{"compound": "AlGa3P3As", "space_group": "Cm", "system": "under biaxial strain of +1% in the (001) plane", "method": "PET-OMat-S+D3(BJ) (machine-learned potential)", "volume per atom [Å^3/atom]": 21.1}
{"compound": "Ge2SiC", "space_group": "P3m1", "system": "-1.5% biaxial strain in the (0001) plane", "method": "PET-MAD-S 1.6 (machine-learned potential)", "volume per atom [Å^3/atom]": 16.0}
{"compound": "NiSi", "space_group": "Pmmn", "experiment": "NiSi (Pnma): volume = 12.15 Å³/atom (diffraction)", "method": "PBE", "volume per atom [Å^3/atom]": 11.7}
{"compound": "Hf5C4N", "space_group": "R-3m", "system": "+3.6% biaxial strain in the (0001) plane", "method": "PBEsol", "volume per atom [Å^3/atom]": 12.7}
{"compound": "CoHfSi2", "space_group": "Immm", "method": "PBE", "volume per atom [Å^3/atom]": 14.0}
{"compound": "hexagonal Mg2Ni", "space_group": "P6222", "system": "+2.4% biaxial strain in the (11-20) plane", "experiment": "unstrained Mg2Ni (P6222): volume = 17.25 Å³/atom (diffraction)", "method": "EAM (force field)", "remark": "doubtful: it relaxed to a cell whose proportions differ from the given one's by over 8%", "volume per atom [Å^3/atom]": 19.6}
{"compound": "GaAl3Sb2As2", "space_group": "Cmm2", "system": "under biaxial strain of +3.6% in the (001) plane", "method": "LDA", "volume per atom [Å^3/atom]": 26.1}
{"compound": "CaSn3Se2S2", "space_group": "P4/mmm", "system": "-2% biaxial strain in the (001) plane", "method": "r²SCAN", "volume per atom [Å^3/atom]": 24.8}
{"compound": "AlRuLa2O6", "space_group": "P4/mmm", "system": "P = 4 GPa", "method": "PBEsol", "volume per atom [Å^3/atom]": 11.2}
{"compound": "Li4CTe6O", "space_group": "P-62m", "method": "PBE", "volume per atom [Å^3/atom]": 23.6}
{"compound": "IrSr2O4", "space_group": "I4/mmm", "experiment": "IrSr2O4 (I41/acd): volume = 13.89 Å³/atom (diffraction)", "method": "LDA", "volume per atom [Å^3/atom]": 13.3}
{"compound": "Hf2PbBaO6", "space_group": "P4/mmm", "system": "under biaxial strain of -1.5% in the (001) plane", "method": "MACE-MPA-0 (machine-learned potential)", "volume per atom [Å^3/atom]": 14.3}